DFT results

formula; space group; system; theory; remark; result; measured
wurtzite indium antimonide; P6₃mc; -; DFT (LDA); without LO-TO splitting; highest phonon wavenumber at q = 0 (without LO–TO splitting) 181 cm^-1; InSb (zincblende, F-43m): highest zone-centre phonon 179.6 cm⁻¹ (300 K, polarized micro-Raman)
zirconium titanium tungsten nitride (ZrTiWN₃); P3m1; -; PET-OMat-S (machine-learned potential); without LO-TO splitting; highest phonon wavenumber at q = 0 (without LO–TO splitting) 574 cm^-1; -
cesium copper oxide (CsCuO); Cmcm; -; PBE0; -; computed band gap 3.02 eV; -
LuCrO3; R-3c; -; DFT-PBE; -; frequency of the lowest Γ-point optical mode (negative values denote imaginary frequencies) -127.9 cm^-1; -
yttrium indium gallium oxide (Y₂InGaO₆); P3̄m1; -; DFT-PBEsol; -; frequency of the lowest Γ-point optical mode (negative values denote imaginary frequencies) -114.7 cm^-1; -
Au₇Cu intermetallic; C2/m; -; DFT (LDA); doubtful: it includes the strain energy of another functional's geometry; formation enthalpy 0.02 eV atom⁻¹; -
Ni₃Ag₃Sn₂ intermetallic; Amm2; -; vdW-DF-cx; -; formation enthalpy 0.10 eV atom⁻¹; -
zirconium titanium silicide (ZrTiSi₂); Pmmm; -; MACE-MPA-0 (machine-learned potential); without LO-TO splitting; highest phonon wavenumber at q = 0 (without LO–TO splitting) 358 cm^-1; -
SiC (silicon carbide); P3m1; +2% [0001] uniaxial strain; DFT-PBEsol; -; ε(0) 10.6; unstrained SiC (α, P63mc): static permittivity 9.7 (static (0 Hz))
MoSSe; -; sheet; DFT (LDA); doubtful; CBM depth below vacuum 4.49 eV; -
gallium aluminum antimonide (GaAlSb₂); Cm; -; DFT-PBE; -; cell volume per atom 30.1 Å^3/atom; -
Ga₇P₆As; Imm2; +1% [100] uniaxial strain; DFT (LDA); -; directionally averaged hole effective mass (harmonic mean) 0.170 m0; -
hafnium cobalt ruthenium boride (Hf₃CoRu₂B₃); Amm2; +2% (100) biaxial strain; MACE-MPA-0 (machine-learned potential); -; cell volume per atom 13.0 Å^3/atom; -
Zn₃SSeTe; P3m1; -; SevenNet-l3i5 (machine-learned potential); -; cell volume per atom 24.4 Å^3/atom; -
titanium aluminum nitride (Ti₃AlN₄); C2/m; -; MACE-MPA-0 (machine-learned potential); -; "polycrystalline shear modulus in the Voigt-Reuss-Hill approximation 150.3 GPa; aggregate Young's modulus Y (VRH) 374.2 GPa"; -
CaCdZn₁₀ intermetallic; P6/mmm; -; DFT-PBE; -; "lattice parameter along the a axis 5.346 Å; unit-cell edge length c 8.593 Å; mass per unit volume 6.295 g cm⁻³; mean distance to the closest neighbouring atom 2.716 Å"; -